{"compound": "SnCuO₂", "space_group": "P4mm, #99", "method": "PBE+D3(BJ)", "V/N [A^3/atom]": 15}
{"compound": "MgHf2O5", "space_group": "Cmcm", "method": "HSE06@PBE", "calculated direct gap Eg,dir [eV]": 6.554}
{"compound": "Sn3S5Se", "space_group": "P3m1", "system": "-1.5% biaxial strain in the (0001) plane", "method": "PET-OMat-S+D3(BJ) (machine-learned potential)", "V/N [A^3/atom]": 23}
{"compound": "In₆AsSb₅", "space_group": "P4̄m2, #115", "method": "HSEsol", "calculated VBM–CBM gap [eV]": 0.0}
{"compound": "Cs4I3Br", "space_group": "Im-3m", "system": "at 6 GPa", "method": "DFT-HSE06", "calculated direct gap Eg,dir [eV]": 4.528}
{"compound": "InGaS₂", "space_group": "P3̄m1, #164", "system": "in the InGaSe₂ lattice", "method": "PBE+D3(BJ)", "hole conductivity effective mass (directional harmonic mean) [m0]": 0.536}
{"compound": "ZnSiN2", "space_group": "P-6m2", "method": "PW91", "density of states within about 0.2 eV of the Fermi energy [states/eV per atom]": 0.280, "avg. Fermi velocity vF [10⁵ m/s]": 4.849}
{"compound": "Si₅CGe₄", "space_group": "R3m, #160", "method": "rev-vdW-DF2", "density of states within about 0.2 eV of the Fermi energy [states/eV per atom]": 0.049}
{"compound": "Cd₄HgSe₅", "space_group": "I4̄m2, #119", "system": "biaxially strained by +3% in the (100) plane", "method": "DFT-r2SCAN", "V/N [A^3/atom]": 30}
{"compound": "α-quartz silica", "measured": "electronic permittivity 2.4 (α-quartz)", "method": "DFT-PBE", "lowest zone-centre optic mode frequency (negative when imaginary) [cm⁻¹]": 113.0, "mean electronic dielectric constant ε∞": 2.418}
{"compound": "Cd₂AsCl", "space_group": "R3m, #160", "method": "DFT-PBE", "remark": "without LO-TO splitting", "highest phonon wavenumber at q = 0 (without LO–TO splitting) [cm⁻¹]": 196}
{"compound": "Ru₃Cu₂", "space_group": "P3̄m1, #164", "method": "DFT-PBE", "E_form [eV/atom]": 0.8}
{"compound": "WSbO₄", "space_group": "I4₁/a, #88", "method": "DFT-PBEsol", "V/N [A^3/atom]": 13}
{"compound": "hexagonal lanthanum oxide", "system": "biaxially strained by +3% in the (0001) plane", "measured": "unstrained La2O3 (hexagonal, P-3m1): static permittivity 30", "method": "DFT-PBEsol", "total (electronic + ionic) dielectric constant": 32}
{"compound": "wurtzite cadmium oxide", "measured": "CdO (cubic, Fm-3m): density 8150 kg/m³ (298 K)", "method": "DFT-PBEsol", "ρ_calc [g/cc]": 6.543, "avg. NN distance rNN [Å]": 2.192, "cell parameter a [Å]": 3.638, "c lattice constant [Å]": 5.687, "mean distance between the cadmium site and the 4 closest atoms [Å]": 2.198}
{"compound": "ZnBi₂O₆", "space_group": "P4₂/mnm, #136", "system": "+3% equibiaxial strain in (001), other strain components zero", "method": "PET-OMat-S (machine-learned potential)", "energy relative to the unstrained structure [meV per atom]": 16.68, "mean in-plane stress (negative in compression) [GPa]": 6.081}
{"compound": "WO3", "space_group": "Pm-3m", "system": "+2.4% uniaxial strain along [111], other dimensions held", "method": "DFT-PBE", "avg. NN distance rNN [Å]": 1.929, "minimum first-shell coordination distance d_min of W [Å]": 1.929, "maximum distance from W to its first-shell neighbors [Å]": 1.929}
{"compound": "AgGaSeTe", "space_group": "Fmmm, #69", "method": "DFT-PBEsol", "ρ_calc [g/cc]": 6.932, "avg. NN distance rNN [Å]": 2.634, "cell parameter a [Å]": 6.356, "b lattice parameter [Å]": 9.784, "c lattice constant [Å]": 11.84, "mean distance between the silver site and the 10 closest atoms [Å]": 3.213}
{"compound": "PdNi₂", "space_group": "P6₃/mmc, #194", "system": "P = 5 GPa", "method": "DFT-PBEsol", "V/N [A^3/atom]": 12}
{"compound": "HfSnS₃Se", "space_group": "Cm, #8", "system": "biaxially strained by -2% in the (001) plane", "method": "PBE+D3(BJ)", "remark": "doubtful", "density of states within about 0.2 eV of the Fermi energy [states/eV per atom]": 0.134}
{"compound": "InAlPSb", "space_group": "P3m1, #156", "method": "DFT-PBEsol", "ρ_calc [g/cc]": 4.539, "avg. NN distance rNN [Å]": 2.553, "cell parameter a [Å]": 4.203, "c lattice constant [Å]": 7.043, "mean distance between the aluminum site and the 4 closest atoms [Å]": 2.542}
{"compound": "CdTeMoO₆", "system": "ultrathin sheet, uniaxial strain εyy = +3%, y in-plane and ⊥ shortest lattice vector", "method": "DFT-PBEsol", "ionization potential (IP) [eV]": 8.0}
{"compound": "cubic SrTiO3", "space_group": "Pm-3m", "measured": "volume 11.91 Å³/atom (diffraction)", "method": "DFT (LDA)", "V/N [A^3/atom]": 11}
{"compound": "Sc3GaSi", "space_group": "Pm-3m", "method": "DFT-PBE", "bulk modulus K [GPa]": 59}